DFT results

[DFT (r2SCAN)] ordered BaHf0.875Ti0.125O3 [Pm-3m] (remark: without LO-TO splitting): highest zone-center phonon = 826 cm-1
[hybrid DFT (HSE06)] tetragonal perovskite lead titanate (remark: without LO-TO splitting): highest zone-center phonon = 800 cm-1 [experimental value: highest zone-centre phonon 626.8 cm⁻¹ (tetragonal perovskite, ceramic, 300 K, unpolarised Raman)]
[r2SCANh] CuTa3O8 [Pmma] (remark: without LO-TO splitting): highest zone-center phonon = 943 cm-1
[r2SCAN+rVV10] vanadium pentoxide [I4/mmm] (remark: without LO-TO splitting): highest zone-center phonon = 1042 cm-1 [experimental value: V2O5 (Pmmn): highest zone-centre phonon 992 cm⁻¹ (Raman spectroscopy)]
[r2SCANh] ordered Cd0.25Zn0.75SiAs2 [P-4] (remark: without LO-TO splitting): highest zone-center phonon = 423 cm-1
[DFT (r2SCAN)] Ba2WO5 [P4mm] (remark: without LO-TO splitting): highest zone-center phonon = 778 cm-1
[r2SCAN+rVV10] K2LiTaSe2S2 [Fmm2] (remark: without LO-TO splitting): highest zone-center phonon = 423 cm-1
[PBE0] RbScTi2O6 [R-3] (remark: without LO-TO splitting): highest zone-center phonon = 707 cm-1
[DFT (r2SCAN)] KMgAsO4 [P6_3] (remark: without LO-TO splitting): highest zone-center phonon = 927 cm-1
[DFT (r2SCAN)] ScAl13N14 [P3] (remark: without LO-TO splitting): highest zone-center phonon = 816 cm-1
[r2SCANh] KHI2 [R-3m] (remark: without LO-TO splitting): highest zone-center phonon = 657 cm-1
[r2SCAN+U] samarium orthoferrite [R3c] (remark: without LO-TO splitting): highest zone-center phonon = 689 cm-1 [experimental value: SmFeO3 (Pnma): highest zone-centre phonon 640.5 cm⁻¹ (powder, 80 K, Raman)]
[r2SCAN+rVV10] Mn2Sb2S5 [C2/m] (remark: without LO-TO splitting): highest zone-center phonon = 272 cm-1
[r2SCANh] magnesium cyanamide [R-3m] (remark: without LO-TO splitting): highest zone-center phonon = 2159 cm-1
[HSEsol] scandium(III) sulfide [Cmc2_1] (remark: without LO-TO splitting): highest zone-center phonon = 419 cm-1
[r2SCAN+rVV10] La4O4(O2)3 [C2/m] (remark: without LO-TO splitting): highest zone-center phonon = 1164 cm-1